Crystal	Symmetry	System	Functional	Result	experiment
Pt4Y3	R-3	-	PBEsol	density of states within about 0.4 eV of the Fermi level 0.424 states/eV per atom	-
α-molybdenum digermanide	-	(001) biaxial strain, ε = -1.5%	SevenNet-0 (machine-learned potential)	volume 15.9 Å³ per atom	unstrained MoGe2 (Pnma): volume = 15.65 Å³/atom (diffraction)